Computed values

C16 FeZr$_{2}$; PBEsol; atomic volume 18.0 Å3/atom [experiment: volume 19.01 Å³/atom (diffraction)]
MnTe in P6$_{3}$/mmc; PET-OMat-S (machine-learned potential) (remark: not the ground state); atomic volume 23.3 Å3/atom [experiment: MnTe (Fm-3m): volume 26.73 Å³/atom (diffraction)]
MgO$_{2}$Zn in P4/mmm; r²SCAN; atomic volume 9.5 Å3/atom
NbO$_{8}$TaW$_{2}$ in Cmm2; PBEsol; atomic volume 11.4 Å3/atom
perovskite NaO$_{3}$Sb in Pnma; SevenNet-0 (machine-learned potential); atomic volume 11.8 Å3/atom [experiment: volume 11.21 Å³/atom (diffraction)]
GeSb2Te4 in R3m; LDA; atomic volume 29.4 Å3/atom
Mn$_{2}$OS$_{3}$ in Pmn2$_{1}$; PBEsol (remark: not the ground state); atomic volume 15.2 Å3/atom
Bi$_{2}$S$_{2}$Sb$_{2}$Se$_{3}$Te in Pm; PBE+D3(BJ); atomic volume 27.3 Å3/atom
HfN$_{4}$Si$_{2}$ in Pm; PBEsol; atomic volume 12.1 Å3/atom
H$_{6}$HgNa$_{2}$Zn in Fm-3m; PBE; atomic volume 11.4 Å3/atom
SnSiO4 in Pmn21; rigid-ion Morse (force field); atomic volume 10.1 Å3/atom
MnFe3 in C2/m; PET-OMat-S (machine-learned potential); atomic volume 10.4 Å3/atom
AgTe3 in Im-3m; PBEsol; atomic volume 27.8 Å3/atom [experiment: AgTe3 (R3m): volume 28.44 Å³/atom (diffraction)]
Cd$_{2}$Cu$_{4}$SSn$_{2}$Te$_{7}$ in Cm; PBEsol; atomic volume 28.3 Å3/atom
zinc-blende GeSi; r²SCAN; atomic volume 21.3 Å3/atom
Al$_{3}$InSb$_{4}$ in P-43m; PET-OMAD-S+D3(BJ) (machine-learned potential); atomic volume 29.4 Å3/atom
GaInN$_{2}$ in P3m1; PBEsol; atomic volume 13.4 Å3/atom
AlIn$_{5}$Ni$_{2}$ in P2/m; vdW-DF-cx; atomic volume 19.7 Å3/atom
cubic AlN in F-43m; PBEsol; atomic volume 10.5 Å3/atom [experiment: AlN (P63mc): volume 10.43 Å³/atom (diffraction)]
CsF$_{4}$K$_{3}$ in Pm-3m; PBEsol; atomic volume 21.2 Å3/atom
C$_{2}$Hf$_{3}$N$_{6}$Zr$_{5}$ in Pm; PET-OMAD-S (machine-learned potential); atomic volume 11.9 Å3/atom
C$_{2}$Ge$_{3}$Si$_{5}$ in I-4m2; PBE; atomic volume 16.6 Å3/atom
GeO in P4/nmm; rVV10; atomic volume 15.0 Å3/atom
C$_{2}$VZr in R-3m; PBEsol; atomic volume 10.7 Å3/atom
ZnTe in P6422; MACE-MPA-0 (machine-learned potential); atomic volume 26.6 Å3/atom [experiment: ZnTe (F-43m): volume 28.22 Å³/atom (diffraction)]
CaMg$_{2}$O$_{12}$S$_{3}$ in P6$_{3}$/m; r²SCAN; atomic volume 12.2 Å3/atom
TiZrPTe2 in R3m; LDA; atomic volume 22.2 Å3/atom
chalcopyrite ZnGeP2 in I-42d; PET-OMat-S (machine-learned potential); atomic volume 20.5 Å3/atom [experiment: volume 20.05 Å³/atom (diffraction)]
CsPbIBr2 in P4/mmm; MACE-MPA-0 (machine-learned potential); atomic volume 46.4 Å3/atom
rhombohedral Bi$_{2}$Se$_{3}$ in R-3m; PBE+D3(BJ); atomic volume 28.1 Å3/atom [experiment: volume 28.38 Å³/atom (diffraction)]
Ge$_{2}$SiSn in R3m; PET-MAD-S 1.6 (machine-learned potential); atomic volume 25.0 Å3/atom
Cl$_{6}$FeSc in R3; LDA; atomic volume 22.0 Å3/atom